Computed values

With PBEsol, we obtain for Si: the Si(001) surface with 1 Cl, 2 F and 1 H added, structure 577ece an energy change from the start of -1.78 eV.

Calculations on LaOs2B2 (Fddd) with r2SCAN yield a ρ_calc of 11.68 g/cm3, an energy relative to competing phases of -68 meV per atom, an E_coh of 7.03 eV/atom and a DOS at the Fermi level of 0.31 per eV per atom.

Calculations on Sr2CaH6 (P-62m) with r2SCAN yield a ΔHf of -0.65 eV/atom.

When Hf3N4 (cubic (c-Hf3N4), I-43d) is measured, the density is 13.06 g/cm³. Calculations on hafnium(IV) nitride (P2_1/m) with r2SCAN yield a ρ_calc of 10.34 g/cm3, an energy relative to competing phases of 70 meV per atom and an E_coh of 7.27 eV/atom.

Calculations on YZnAs2 (P4/nmm) with r2SCAN yield a net magnetic moment μ of 0.00 μB/atom.

When NiS2 (Pa-3) is measured, the density is 4.45 g/cm³ (pycnometry). With r2SCAN, we obtain for NiS2 (Pnnm) a ρ_calc of 4.35 g/cm3, an energy relative to competing phases of 8 meV per atom and an E_coh of 3.94 eV/atom.

With PBEsol, we obtain for Ta5Ni6Sn6 (Cm) a net magnetic moment μ of 0.00 μB/atom.

With PBE, we obtain for LaRuB2(1 1 1) (Pnma) an E_surf of 1.39 J m⁻².

With r2SCAN, we obtain for the (331) surface of Pd2ZrIn (Fm-3m) an E_surf of 1.54 J m⁻².

With effective-mass theory with HSE06 parameters and dopant level, we obtain for Si with 2×10¹³ cm⁻³ Ga at +0.38% strain (remark: the next with an even envelope) a next-level splitting of 27.8 meV.

With r2SCAN+rVV10, we obtain for D03 LaMg3 a net magnetic moment μ of 0.00 μB/atom.

Calculations on CoNi3B4(2 1 1) (Amm2) with learned potential, on a structure that it relaxed and DFT didn't yield a H adsorption energy from a machine-learned potential (structure relaxed with the same potential) of -0.39 eV, a ΔE_ads of OH (ML potential for both geometry optimisation and energy) of -0.80 eV and a ΔE_ads(H) − ΔE_ads(OH) (MLIP energies, MLIP-relaxed geometry) of 0.41 eV.

With r2SCAN, we obtain for Ra3MgS3Br2 (P6_3/mcm) a ρ_calc of 5.93 g/cm3, an energy relative to competing phases of 81 meV per atom and an E_coh of 4.10 eV/atom.

With r2SCAN+rVV10, we obtain for CaLaNi4(1 1 1) (F-43m) (no spin) an E_surf of 1.40 J m⁻².

With r2SCAN, we obtain for CaTmBC2 (I4mm) a ΔHf of -0.45 eV/atom.

With r2SCAN+rVV10, we obtain for PbPo(BO3)2 (R-3) an atomic volume of 13.2 Å^3/atom.

Calculations on Y2O2(TeO3) (P2_1/m) with r2SCAN yield an atomic volume of 15.5 Å^3/atom.

When CrSi2 (P6222) is measured, the work function is 3.9 eV (approximate mid-value of reported values). Calculations on chromium disilicide(1 0 1) (I4/mmm) (no spin) with PBE yield a work function of 4.92 eV.

In experiments on Cs3Sb2Cl9 (P-3m1), the optical gap is 3.09 eV (powder). Calculations on alpha-cesium antimony chloride (P-3m1) with HSE06 yield a calculated VBM–CBM gap of 2.90 eV.

With PBE, we obtain for La3ThN4 (R-3m) an atomic volume of 18.4 Å^3/atom.

Calculations on OsZn2H6 (P2_1/c) with r2SCAN yield a net magnetic moment μ of 0.00 μB/atom.

Calculations on ThZrIr2Sb2 (I-42d) with r2SCAN+D4 yield a ρ_calc of 11.37 g/cm3 and an energy relative to competing phases of 42 meV per atom.

With PBE, we obtain for SrAl2 (Imma) an atomic volume of 25.2 Å^3/atom.

Measurements on Mg2Pt (I4/mcm) find a formation enthalpy of -195.6 kJ/mol (powder, 298 K, solution calorimetry in tin). Calculations on Mg2Pt (Pnma) with r2SCAN yield a ΔHf of -0.71 eV/atom.